| formula | space group | case | method | remark | result | measured |
|---|---|---|---|---|---|---|
| alpha-silicon nitride | - | - | rSCAN | doubtful: it includes the strain energy of another functional's geometry | enthalpy of formation -1.34 eV per atom | formation enthalpy = -850.9 kJ/mol (α) |
| In2Sr | - | film with its surfaces parallel to the (10-10) planes, t ≈ 9 Å, outermost In atoms replaced with Bi | DFT-PBEsol | doubtful | D(E) averaged from about 0.2 eV below to about 0.2 eV above E_F 0.363 states/eV per atom | - |
| fluorite-type SrCl2 | Fm-3m | - | HSE06@PBE | - | computed electronic band gap 6.55 eV | band gap = 7.5 eV (Cl K and L2) |
| tetragonal thallium indium diselenide | I4/mcm, #140 | - | DFT-PBE | - | average electron effective mass 0.40 m_e | - |
| (10-10) CrPtSb2 surface | P-3m1, #164 | d_slab = 7.1 Å | DFT-PBE | - | magnetic moment per atom 0.82 μB/atom | - |
| SnGeSi2O8 | C2, #5 | neutral point defect V(O) (site 2 of 4), supercell size: 24 atoms | DFT-PBE | - | largest host-atom relaxation distance 0.483 Å | - |
| Mg3CaH8 | Immm, #71 | - | DFT-PBE | - | V/N 11.2 Å3/atom | - |
| ordered ZnS0.5Se0.5 | R3m, #160 | - | rSCAN | - | computed largest spacing between adjacent energy levels near the Fermi level 2.040 eV; computed E_LUMO − E_HOMO 2.040 eV | - |